{"compound": "PbZnSe2", "space_group": "R-3m, No. 166", "method": "LDA", "lowest Γ-point phonon frequency excluding acoustic modes (imaginary reported as negative) [cm⁻¹]": 17.92}
{"compound": "LiCo2Sn6", "space_group": "P4/mbm", "method": "PBE", "ΔEf [eV atom⁻¹]": -0.11}
{"compound": "ordered Ba0.5Ca0.5TiO3", "space_group": "I-42m, No. 121", "method": "MS2", "remark": "doubtful", "harmonic mean of the directional hole effective masses [m_0]": 1.238}
{"compound": "C11b NbSi2", "space_group": "I4/mmm", "system": "+1% biaxial strain in the (001) plane", "experiment": "unstrained NbSi2 (P6222): volume = 14.60 Å³/atom (diffraction)", "method": "r2SCAN", "mean atomic volume [Å³ per atom]": 14.8}
{"compound": "ordered NiGe0.25Si0.75", "space_group": "R3, No. 146", "method": "r2SCAN", "ΔEf [eV atom⁻¹]": -0.28}
{"compound": "CdBe3SSe3", "space_group": "R3m", "method": "PET-OMAD-S (machine-learned potential)", "Hill shear modulus [GPa]": 34.62, "isotropic Young's modulus in the Voigt–Reuss–Hill (VRH) scheme [GPa]": 89.55, "elastic constant C11 [GPa]": 122.1, "elastic constant C12 [GPa]": 46.37, "elastic constant C13 [GPa]": 45.49, "elastic constant C33 [GPa]": 131.5}
{"compound": "Ta3Mo3N4", "space_group": "P4mm, No. 99", "method": "PET-OMat-S (machine-learned potential)", "ΔEf [eV atom⁻¹]": -0.76}
{"compound": "cubic CsPbF3", "space_group": "Pm-3m, No. 221", "system": "+1% uniaxial strain along [111]", "experiment": "unstrained CsPbF3 (Pm-3m): a = 4.8 Å (diffraction), density = 6 g/cm³", "method": "LDA", "unit cell dimension a [angstrom]": 4.720, "D_calc [g/cm³]": 6.271, "mean NN distance [angstrom]": 2.552, "min. F–1NN distance [angstrom]": 2.360, "largest F–ligand distance in the first coordination shell [angstrom]": 2.360, "mean ε_trans [%]": -0.417}
{"compound": "BiSbS3", "space_group": "Cm, No. 8", "method": "PBE+D3(BJ)", "calculated Eg [eV]": 0.61}
{"compound": "GaSc5N6", "space_group": "Amm2, No. 38", "system": "-1.5% biaxial strain in the (001) plane", "method": "GLLB-SC", "calculated Eg [eV]": 2.28}
{"compound": "LaCu3Pt2", "space_group": "P6/mmm, No. 191", "system": "+0.8% uniaxial strain along [1-100]", "method": "r2SCAN", "mean atomic volume [Å³ per atom]": 16.9}
{"compound": "wurtzite AlSb", "space_group": "P63mc", "experiment": "AlSb (F-43m): band gap = 1.63 eV (300 K)", "method": "HSEsol", "calculated Eg [eV]": 1.64}